Simulation summary

compound	space group	functional	result	lab value
tolbachite (CuCl2)	C2/m	PBE+D3	lattice constant a 6.919 Å; lattice constant b 3.292 Å; lattice constant c 6.668 Å; cell angle β 120.99 degrees	a = 6.799, b = 3.294, c = 6.772 Å (monoclinic layered, 2.55 K, neutron powder diffraction, on the paper's own axes)
RbBO2	R-3c	revTPSS	lattice constant a 13.209 Å; lattice constant c 7.985 Å	a = 13.21, c = 7.78 Å